SevenNet-l3i5 (machine-learned potential) run on In2Ga3P5 in C2 finished: volume per atom = 22.9 Å^3/atom
r2SCAN+D3(BJ) run on PF5 in P6_3/mmc (remark: doubtful) finished: volume per atom = 12.4 Å^3/atom
GFN1-xTB (tight binding) run on WMoSSe3 in P3m1, uniaxial strain ε = +1.6% along [11-20] finished: volume per atom = 19.0 Å^3/atom
DFT-PBE run on niccolite (NiAs), starting from the P63/mmc structure finished: volume per atom = 14.5 Å^3/atom; vs experimental value: volume 14.07 Å³/atom (diffraction)
rSCAN run on CaF2-type CoSi2, P = 2 GPa finished: volume per atom = 12.5 Å^3/atom; vs experimental value: CoSi2 (Fm-3m) at ambient pressure: volume 12.87 Å³/atom (diffraction)
PET-OMat-S (machine-learned potential) run on Ti3Zn in Pmm2, -0.75% equibiaxial strain in (001) finished: volume per atom = 16.3 Å^3/atom
SevenNet-l3i5 (machine-learned potential) run on ordered Ga0.625Al0.375N in Cm, uniaxial strain ε = +0.75% along [001] finished: volume per atom = 11.3 Å^3/atom
DFT-PBE run on NaI in Fm-3m finished: volume per atom = 34.9 Å^3/atom; vs experimental value: volume 33.90 Å³/atom (diffraction)
DFT (r2SCAN) run on KGdO2 in R-3m finished: volume per atom = 16.6 Å^3/atom
PET-OMAD-S (machine-learned potential) run on Cr5B3 in I4/mcm, uniaxial strain ε = -2.4% along [001] finished: volume per atom = 8.8 Å^3/atom; vs experimental value: unstrained Cr5B3 (I4/mcm): volume 9.18 Å³/atom (diffraction)
DFT-PBE run on Ir2B3 in C2/m, -1.5% uniaxial strain along [001] finished: volume per atom = 10.2 Å^3/atom
SevenNet-0 (machine-learned potential) run on Ti2MnOs in Fm-3m, P = 1.5 GPa finished: volume per atom = 14.0 Å^3/atom